Within HSE, trigonal Ta₃Cu₂Al₃ in No. 156 is found to have a theoretical band gap of 0.00 eV.
TiMoSi2 in Pmn21 was studied in GGA-PBEsol, where its shear modulus (Hill average) equals 102.8 GPa, its Young's modulus (Hill average) equals 260.2 GPa, its Poisson's ratio (Hill average) equals 0.265, its longitudinal speed of sound in a polycrystal equals 7.421 km/s, its transverse speed of sound in a polycrystal equals 4.195 km/s and its elastic Debye temperature equals 573.5 K.
Within r²SCAN, tetragonal LuSc₃In₄ in No. 139 is found to have a density of states within about 0.4 eV of the Fermi level of 0.762 states/eV per atom, a highest zone-centre vibration of the computed cell of 235.5 cm⁻¹ and an energy of mixing from ScIn and LuIn in the P4/mmm structure of 6.297 meV/atom.
hexagonal ZrRuZn in No. 189 was studied in optB86b-vdW, where its volume equals 16.5 Å³/atom.
cubic Ti₃NbC in No. 221 was studied in vdW-DF3-opt2, where its volume equals 14.8 Å³/atom.
Within GGA-PBEsol, orthorhombic In₃Ga₂As₅ in No. 44 is found to have a transverse speed of sound in a polycrystal of 2.394 km/s and an elastic Debye temperature of 268.4 K.
YHfRuAg in P4mm was studied in PET-MAD-S 1.6 (machine-learned potential), where its elastic constant C44 equals 44.61 GPa, its Poisson's ratio (Hill average) equals 0.285, its longitudinal speed of sound in a polycrystal equals 4.101 km/s, its transverse speed of sound in a polycrystal equals 2.248 km/s and its elastic Debye temperature equals 274.5 K.
Within HSE, cubic TiCuCoAl in No. 216 (remark: doubtful: a missing or small moment may come from starting with too little spin, or none) is found to have a bulk modulus of 172 GPa.
orthorhombic ZrTiW in No. 74 was studied in GGA-PBEsol, where its lowest optical phonon at the zone centre (negative if imaginary) equals 104.0 cm⁻¹, its electron-phonon coupling constant λ equals 0.637 and its electrons' mean free path at 300 K equals 2.057 nm.
ilmenite-type lithium metaniobate in No. 148 ((112̄0)-plane biaxial strain: -2%) was studied in PBEsol+DMFT, where its theoretical band gap equals 4.99 eV. Experiment gives unstrained LiNbO3 (R3c) an optical gap of 3.83 eV (optical absorption).
Within r²SCAN, rhombohedral In₃GaAlN₅ in No. 160 ((101̄0)-plane biaxial strain: -3%) (remark: without LO-TO splitting) is found to have a highest zone-center phonon of 820 cm-1.
rhombohedral In₅N₂P₂Sb in No. 160 was studied in HSEsol, where its volume equals 22.2 Å³/atom.